Q: What does CHGNet 0.3.0 (machine-learned potential) give for LiLa2FeO6 [R-3] (-2.4% biaxial strain in the (0001) plane)?
A: The V/N is 11.5 A^3/atom.

Task: estimate the DFT (r2SCAN) result for Nb<sub>4</sub>P<sub>5</sub>Ta [P-6m2].
Answer: V/N 15.9 A^3/atom

Task: estimate the DFT (PBE) result for GeSi<sub>3</sub> [P2/m] (under uniaxial strain of +0.5% in the [100] direction).
Answer: V/N 21.3 A^3/atom

Task: estimate the DFT (PBEsol) result for AuBr<sub>2</sub>Na [R-3m].
Answer: V/N 24.4 A^3/atom

Task: estimate the DFT (PBE) result for Si<sub>2</sub>TiZr [P2<sub>1</sub>/m].
Answer: V/N 16.4 A^3/atom

Q: What does DFT-LDA give for ZrTa [Cmmm]?
A: The V/N is 18.9 A^3/atom.

Q: What does vdW-DF-cx give for lead zirconate titanate 50/50 (Pb<sub>2</sub>ZrTiO<sub>6</sub>) [I4mm]?
A: The V/N is 13.3 A^3/atom.

Task: estimate the DFT (r2SCAN) result for HfO2 [P42/nmc].
Answer: V/N 10.9 A^3/atom
In experiments on HfO2 (P21/c), the volume is 11.53 Å³/atom (diffraction).

Q: What does RPBE give for GeSi [P6<sub>3</sub>/mmc]?
A: The V/N is 19.1 A^3/atom.

Task: estimate the SevenNet-0 (machine-learned potential) result for HfO<sub>9</sub>Sr<sub>3</sub>Ti<sub>2</sub> [P4/mmm] (under an applied pressure of 4 GPa).
Answer: V/N 12.7 A^3/atom

Task: estimate the PET-OMat-S (machine-learned potential) result for C15 CaPd<sub>2</sub> [Fd-3m].
Answer: V/N 19.3 A^3/atom

Task: estimate the PET-OMat-S (machine-learned potential) result for Hf<sub>2</sub>MoN<sub>4</sub>Nb [P3m1] ((0001) biaxial strain, ε = -1.6%).
Answer: V/N 11.2 A^3/atom

Task: estimate the PET-OMat-S+D3(BJ) (machine-learned potential) result for Rb2AgInCl6 double perovskite [Fm-3m] (-0.5% biaxial strain in the (001) plane).
Answer: V/N 28.0 A^3/atom

Q: What does DFT (r2SCAN) give for In₆AlGaS₈ [Amm2] (-2.4% equibiaxial strain in (010))?
A: The V/N is 25.3 A^3/atom.

Q: What does DFT (PBE) give for GeTa [P6<sub>3</sub>/mmc]?
A: The V/N is 22.2 A^3/atom.

Task: estimate the PET-MAD-S 1.6 (machine-learned potential) result for NaCl-type scandium monobismuthide (under uniaxial strain of +1% in the [111] direction).
Answer: V/N 27.3 A^3/atom

Q: What does DFT (PBEsol) give for Cu<sub>4</sub>KSe<sub>3</sub> [P4/mmm]?
A: The V/N is 18.8 A^3/atom.

Task: estimate the DFT-LDA result for PrOCl [P4/nmm].
Answer: V/N 17.1 A^3/atom
When it is measured, the volume is 18.63 Å³/atom (diffraction).

Task: estimate the RPBE result for GaInMgO<sub>4</sub> [R3m].
Answer: V/N 12.5 A^3/atom

Task: estimate the DFT-LDA result for La<sub>2</sub>SSe<sub>2</sub> [P-6m2] ((10-10) biaxial strain, ε = -1.5%).
Answer: V/N 32.5 A^3/atom

Q: What does DFT (PBEsol) give for BaBi<sub>2</sub>Mg<sub>2</sub> [P-3m1]?
A: The V/N is 33.3 A^3/atom.
In experiments on it, the volume is 33.63 Å³/atom (diffraction).

Q: What does DFT-LDA give for cesium lead iodide dibromide (CsPbIBr<sub>2</sub>) [P4/mmm]?
A: The V/N is 41.2 A^3/atom.

Q: What does DFT (PBE) give for BFeNi [Fmmm]?
A: The V/N is 8.9 A^3/atom.

Q: What does vdW-DF-cx give for alpha-plumbous oxide?
A: The V/N is 20.4 A^3/atom.
In the lab, it shows a volume of 19.84 Å³/atom (diffraction).

Q: What does DFT (PBEsol) give for Rb₂O₆IBr [Cm]?
A: The V/N is 17.8 A^3/atom.

Task: estimate the PET-MAD-S 1.6 (machine-learned potential) result for N<sub>4</sub>Nb<sub>3</sub>Ta [Pmm2] (remark: doubtful: it relaxed to a cell whose proportions differ from the given one's by over 8%).
Answer: V/N 10.9 A^3/atom

Task: estimate the PBE+D3(BJ) result for BiSb<sub>3</sub>Se<sub>3</sub>Te<sub>3</sub> [Cm].
Answer: V/N 29.5 A^3/atom

Task: estimate the PET-MAD-S 1.6 (machine-learned potential) result for InN<sub>5</sub>Sc<sub>4</sub> [C2/m] (under uniaxial strain of -1% in the [010] direction).
Answer: V/N 11.5 A^3/atom

Q: What does DFT (PBEsol) give for AgPb [Pm-3m]?
A: The V/N is 22.7 A^3/atom.

Task: estimate the PET-OMAD-S (machine-learned potential) result for O<sub>5</sub>TiW [Pmc2<sub>1</sub>].
Answer: V/N 16.3 A^3/atom

Task: estimate the DFT (PBEsol) result for HfO<sub>8</sub>TiZr<sub>2</sub> [P-42m] (under uniaxial strain of -1.5% in the [001] direction).
Answer: V/N 10.6 A^3/atom

Q: What does DFT (PBE) give for As<sub>2</sub>GaIn [Cm]?
A: The V/N is 27.1 A^3/atom.